Simulation summary

compound & space group & system & measured & theory & remark & result \\
\hline
rhombohedral Y2LuAlS6 & R3 & - & - & MACE-MPA-0+D3(BJ) (machine-learned potential) & - & bulk elastic modulus 81 GPa \\
tetragonal Zn$_2$Pd$_3$Ti & P4/mmm, no. 123 & - & - & optB86b-vdW & doubtful: it includes the strain energy of another functional's geometry & ΔH$_f$ -0.6 eV/atom \\
trigonal ordered GaAs$_{0.5}$Sb$_{0.5}$ & P3m1, no. 156 & uniaxial strain ε = +2.4% along [11-20] & - & r²SCAN & without LO-TO splitting & ω$_{max}$(Γ) 254 cm-1 \\
tetragonal ordered Ge$_{0.125}$Si$_{0.875}$ & I-42m, no. 121 & under biaxial strain of +2% in the (001) plane & - & r²SCAN & - & a-axis length 5.574 Å; unit-cell parameter c 10.77 Å; calculated density 2.672 g/cm3; average nearest-neighbor distance 2.379 Å; shortest bond length from Ge to its first coordination sphere 2.418 Å; d$_{max}$ from Ge to its first coordination shell 2.418 Å \\
Ta2TiNi & P4mm & - & - & WC & doubtful: it includes the strain energy of another functional's geometry & ΔH$_f$ -0.1 eV/atom \\
Sc6CuAuIn4 & I4/mmm & -1.5% biaxial strain in the (001) plane & - & PBEsol & without LO-TO splitting & ω$_{max}$(Γ) 254 cm-1 \\
RbGeH3 & R3m & on the lattice of CsGeH3 & - & DD-r2SCANH & - & calculated E$_g$ 3.3 eV \\
InGa6N7 & R3m & - & - & PBEsol & - & direction-averaged hole mass m$_h$ (harmonic mean) 0.501 mₑ; G$_H$ 92.64 GPa; Young's modulus E in the Hill approximation 236.6 GPa; c$_{11}$ 324.7 GPa; c$_{12}$ 110.0 GPa \\
trigonal MoVSe$_3$Te & P3m1, no. 156 & - & - & rVV10 & - & bulk elastic modulus 44 GPa \\
LaPtAl3 & I4mm & - & - & BLYP & - & DOS within ~0.2 eV of E$_F$ 0.533 states/eV per atom \\
orthorhombic TaP & Cmcm, no. 63 & - & - & LDA & - & DOS within ~0.2 eV of E$_F$ 0.423 states/eV per atom; mean Fermi velocity ⟨v$_F$⟩ 5.196 10⁵ m/s \\
tetragonal Ni$_2$HfSi$_2$ & I4/mmm, no. 139 & in the unit cell of TiNi$_2$Si$_2$ & - & HSE06 & - & wavenumber of the lowest-lying optical phonon at the Brillouin zone centre (negative if imaginary) 154.2 cm-1 \\
orthorhombic CoTeI & Pmmn, no. 59 & uniaxial strain ε = +0.8% along [100] & - & LDA & - & DOS within ~0.2 eV of E$_F$ 0.498 states/eV per atom; strain energy 0.610 meV atom⁻¹; uniaxial stress (+ tensile, − compressive) 0.982 GPa \\
tetragonal NbHf$_2$ZrN$_4$ & P4/mmm, no. 123 & - & - & PBEsol & - & bulk elastic modulus 288 GPa \\
InAl3P4 & P3m1 & - & - & r²SCAN & - & wavenumber of the lowest-lying optical phonon at the Brillouin zone centre (negative if imaginary) 61.00 cm-1; ε$_∞$ (isotropic average) 7.792; static refractive index n(0) averaged over directions 2.791; birefringence (n$_e$ − n$_o$) 0.079 \\
monoclinic Ca$_4$Sr$_2$Te$_3$Se$_3$ & C2/m, no. 12 & - & - & MS0 & doubtful & electron band mass 0.39 mₑ \\
tetragonal OsBeGe & I4mm, no. 107 & - & - & MN12-SX & - & calculated E$_g$ 0.9 eV \\
Cu2MoBr6 & R-3 & - & - & LDA & - & magnetization M 0.2 μB/atom \\
trigonal Al$_2$Ga$_2$AsSb$_3$ & P3m1, no. 156 & under biaxial strain of -2% in the (11-20) plane & - & LDA & - & DOS within ~0.2 eV of E$_F$ 0.030 states/eV per atom; strain energy 8.238 meV atom⁻¹; average in-plane stress (tensile positive) -2.513 GPa \\
orthorhombic V$_2$Ta & Cmcm, no. 63 & - & - & r²SCAN & without LO-TO splitting & ω$_{max}$(Γ) 258 cm-1 \\
orthorhombic Ag$_2$SiS$_2$Te & Imm2, no. 44 & - & - & r²SCAN & - & ΔH$_f$ -0.3 eV/atom \\
monoclinic InTl$_2$NaBr$_4$ & P2/m, no. 10 & - & - & PET-MAD-S 1.6 (machine-learned potential) & - & ΔH$_f$ -1.2 eV/atom \\
wurtzite-kesterite ZnAg$_2$SiS$_4$ & - & - & - & r2SCAN+D3(BJ)-ATM & doubtful: it includes the strain energy of another functional's geometry & ΔH$_f$ -0.7 eV/atom \\
orthorhombic Zn$_3$Se$_2$Te & Imm2, no. 44 & under biaxial strain of -3% in the (001) plane & - & r²SCAN & - & V/N 24 Å³ per atom \\
rhombohedral InB$_3$As$_2$Sb$_2$ & R3m, no. 160 & - & - & LDA & - & V/N 19 Å³ per atom \\
tetragonal Sn$_2$CaSb & P4/mmm, no. 123 & -4.5% (001) biaxial strain, out-of-plane dimension fixed & - & LDA & - & calculated E$_g$ 0.0 eV \\
rhombohedral CuSr & R-3m, no. 166 & uniaxial strain ε = -2% along [0001] & - & HSE06 & - & wavenumber of the lowest-lying optical phonon at the Brillouin zone centre (negative if imaginary) 70.26 cm-1 \\
tetragonal Ir$_2$MoMg & P4/mmm, no. 123 & - & - & r²SCAN & - & ab-plane ρ × λ 8.269 10⁻¹⁶ Ω m²; ρ × λ parallel to the c axis 7.292 10⁻¹⁶ Ω m² \\
orthorhombic WZrNb & Imma, no. 74 & - & - & r²SCAN & - & ΔH$_f$ 0.3 eV/atom \\
TaCr2 & Fd-3m & +2% uniaxial strain along [111] & unstrained TaCr2 (P63/mmc): volume 14.11 Å³/atom (diffraction) & PET-OMAD-S (machine-learned potential) & - & V/N 13 Å³ per atom \\
LiLuC2O6 & R-3 & - & - & OFR2 & - & ΔH$_f$ -2.1 eV/atom \\
rhombohedral NaH$_3$N$_3$C$_3$O$_3$Cl & R3m, no. 160 & -2.25% (0001) biaxial strain, out-of-plane dimension fixed & - & HISS & - & calculated E$_g$ 7.3 eV \\